Calculated properties

When FeCo (Pm-3m) is measured, the ordered moment is 3 μB (CuZn type, for Fe, ordered state). We ran PBE on B2 FeCo [#221] and found that its maximum atom-resolved spin moment is 2.634 μ_B. We ran r²SCAN on a (100)-oriented surface of MoTa$_{5}$C$_{6}$ [#12] (4.7 Å thick layer) and found that its workfunction is 4.20 eV. When GaGe$_{8}$Si$_{3}$ [#1] (large pair separation) is calculated with PET-OMAD-S (machine-learned potential), the pair interaction energy E$_{int}$ (negative values indicate attraction) is 0.179 eV. When the (010) surface of Cd4S3Se [Cm] (4.2 Å film) is calculated with PET-MAD-S 1.6+D3(BJ) (machine-learned potential), the γ$_{surf}$ is 0.46 J/m2. When PdPtSTe [Pmm2] is calculated with PBEsol, the formation energy from the elements is -0.27 eV/atom. When ScLaY$_{2}$Si$_{4}$O$_{14}$ [#5] is calculated with RPBE, the electron effective mass m* is 3.07 mₑ. When ReMo$_{2}$WS$_{8}$ [#25] is calculated with PBE+D3(BJ), the length of lattice vector a is 3.136 Å, the lattice constant b is 12.07 Å and the cell length c is 5.458 Å. We ran MACE-MPA-0+D3(BJ) (machine-learned potential) on Cu$_{2}$CaO$_{2}$ [#141] and found that its volume per atom is 13.0 A^3/atom. In experiments on ZnS (F-43m), the band gap is 3.54 eV (sphalerite, 298 K). When zinc-blende ZnS is calculated with r²SCAN, the calculated widest gap in the density of states around E$_{F}$ is 2.719 eV and the calculated gap between the highest occupied and lowest unoccupied levels is 2.719 eV. We ran r²SCAN on a slab cut parallel to the (11-20) plane of Ga$_{2}$Y (approximately 13 Å thick, with Si on the outermost Ga sites) and found that its workfunction is 4.09 eV. When ZnRbCl$_{3}$ [#194] is calculated with MACE-MPA-0+D3(BJ) (machine-learned potential), the B$_{0}$ is 21 GPa. We ran MACE-MPA-0 (machine-learned potential) on VTi$_{3}$ZrN$_{5}$ [#107] and found that its c$_{44}$ is 102.0 GPa. We ran r²SCAN on Pb substituting for Sb in RhSb3 [Im-3] (4.17% Pb) and found that its calculated gap between the highest occupied and lowest unoccupied levels is 0.000 eV. We ran PBEsol on the (010) surface of GaAlSe3 [Cm] (7.6 Å film) and found that its mean nearest-neighbor separation is 2.383 Å, its distance between the top and bottom atomic planes of the slab is 6.537 Å and its shortest interatomic distance d$_{min}$ is 2.335 Å. We ran PBE on a neutral Ga vacancy in Al3GaO6 [R-3] (40-atom cell, from the pure elements) and found that its formation energy E$_{f}$ is 8.59 eV. When substitutional Nb on the Zr site (Nb$_{Zr}$) in alpha-zirconium monosilicide (-0.75% equibiaxial strain parallel to (010), Nb doping level 6.25%) is calculated with PBE, the length of lattice vector a is 6.965 Å, the lattice constant b is 3.802 Å, the cell length c is 5.282 Å, the ⟨d$_{NN}$⟩ (dopant site, 7-fold coordination) is 2.745 Å and the relative variation of the volume per atom is -0.529 %. As measured, bulk SiC (4H, P63mc) has a band gap of 3.26 eV (indirect). When the (10-10) surface of 4H-SiC [P63mc] (10.7 Å film, hydrogen-capped) is calculated with HSE03, the calculated bandgap energy is 3.33 eV. We ran PBEsol on ordered W$_{0.5}$Mo$_{0.5}$Si$_{2}$ [#67] and found that its elastic Debye temperature θ$_{D}$ is 676.5 K. We ran r²SCAN on neutral O in an interstitial position (O$_{i}$) in L12 InAg$_{3}$ (Ag-rich environment, 32 atoms per supercell) (remark: doubtful) and found that its formation energy E$_{f}$ is -0.80 eV. In experiments on Ag3Sb (Pmmn), a = 4.85, b = 5.99, c = 5.24 Å (diffraction, on the paper's own axes). We ran PBEsol on Ag3Sb [Pmmn] (under +2% of biaxial strain in the (010) plane) and found that its length of lattice vector a is 4.893 Å, its lattice constant b is 5.790 Å and its cell length c is 5.356 Å. When substitutional Sb on the Ru site (Sb$_{Ru}$) in rutile ruthenium dioxide (sublattice concentration 1/8) is calculated with PBE, the average DOS within approximately ±0.4 eV of the Fermi level is 0.586 states/eV per atom. When Al$_{3}$CuIr [#156] is calculated with PBE, the lowest Γ-point phonon frequency excluding acoustic modes (imaginary reported as negative) is 135.8 cm⁻¹. We ran PBE on CrW$_{2}$N$_{3}$ [#1] and found that its average DOS within approximately ±0.4 eV of the Fermi level is 0.508 states/eV per atom, its spin polarization around the Fermi energy is 30.31 % and its maximum atom-resolved spin moment is 1.788 μ_B. When the neutral Sb vacancy (V$_{Sb}$) (site 3 of 3) in BiSb$_{3}$SeTe$_{5}$ [#8] (calculated in a cell of 30 atoms) is calculated with PBE+D3(BJ), the average nearest-neighbor outward relaxation at the defect site is -0.094 Å and the displacement d$_{max}$ of the most displaced host atom is 0.175 Å.